Calculated properties

## LiCdInS2 (P3m1)
PBEsol results
average volume per atom: 22.8 Å3/atom

## orthorhombic GaSeCl (Pnnm)
r2SCAN results
average electron effective mass: 0.32 m_e

## tetragonal CaRu$_{2}$Si$_{2}$ (I4/mmm)
r2SCAN results
logarithmic average phonon frequency ω$_{log}$ in r2SCAN: 22.2 meV
r2SCAN-calculated λ × mean-squared phonon energy: 134 meV²

## trigonal Rb$_{2}$Sr(TeO$_{3}$)$_{2}$ (P-3)
r2SCAN results
formation enthalpy: -1.81 eV/atom

## HgBe3Te4 (I-42m)
r2SCAN results
average volume per atom: 25.4 Å3/atom

## trigonal Ba$_{2}$AsH (P-3m1)
r2SCAN results
calculated minimum direct band gap: 1.64 eV

## monoclinic Te$_{2}$Se (C2)
r2SCAN+rVV10 results
formation enthalpy: -0.02 eV/atom

## monoclinic Tl$_{3}$Ag$_{2}$BiTe$_{4}$ (C2/m)
r2SCAN+rVV10 results
magnetic moment per atom: 0.00 μB per atom

## tetragonal LuB$_{2}$C$_{2}$ (P4/mbm)
r2SCAN, for the best-conducting or the mean polarisation results
energy of the lowest-lying plasmon mode for the most conducting or the mean polarization: 20.57 eV

## orthorhombic NbBeB (Immm)
r2SCAN results
density: 6.19 g cm⁻³
E$_{hull}$ (compound itself excluded from the hull): 56 meV atom⁻¹
cohesive energy of the solid: 6.13 eV/atom
N(E$_{F}$): 0.11 per eV per atom

## rhombohedral CsCN (cesium cyanide) (R3m)
r2SCAN+rVV10 results
electron DOS mass: 1.25 m_e
m*$_{e}$ along the lightest axis: 0.69 m_e
maximum directional electron effective mass: 0.79 m_e
splitting between the lowest and next conduction bands at the conduction band minimum: 0.00 eV
DOS effective mass m$_{d}$* for holes: 3.24 m_e
effective hole mass m$_{h}$* along the direction of smallest mass: 1.01 m_e

## hexagonal YbMg$_{4}$Cu (P-62m)
r2SCAN results
average volume per atom: 22.1 Å3/atom

## CaMgPb2 (Fm-3m)
PBEsol results
magnetic moment per atom: 0.00 μB per atom

## orthorhombic HgZn$_{2}$S$_{3}$ (Imm2)
r2SCAN+rVV10 results
highest hole effective mass in any crystal direction: 3.09 m_e
separation ΔE between the top valence band and the next lower band at the hole band edge: 0.08 eV
minimum interband spacing to the next-higher band over near-edge electron states: 2.66 eV
closest approach in energy of the top valence band to the next lower band around the VBM: 0.01 eV
larger of the average electron and hole effective masses: 0.65 m_e

## cubic LuMgRh$_{2}$ (Fm-3m)
r2SCAN+rVV10 results
solar-weighted absorptance of a planar surface: 38 %
negative of the ratio of the real to the imaginary part of the permittivity at 633 nm: 0.70
R at 633 nm: 59 %
daylight transmittance at a film thickness of 10 nm: 35 %
reflectance difference between polarizations at 633 nm: 0 points
imaginary part of the interband dielectric function averaged over 800–2500 nm: 32.2

## ferruccite (NaBF4) (Cmcm)
r2SCAN results
average volume per atom: 11.6 Å3/atom
lab value: volume 12.11 Å³/atom (diffraction)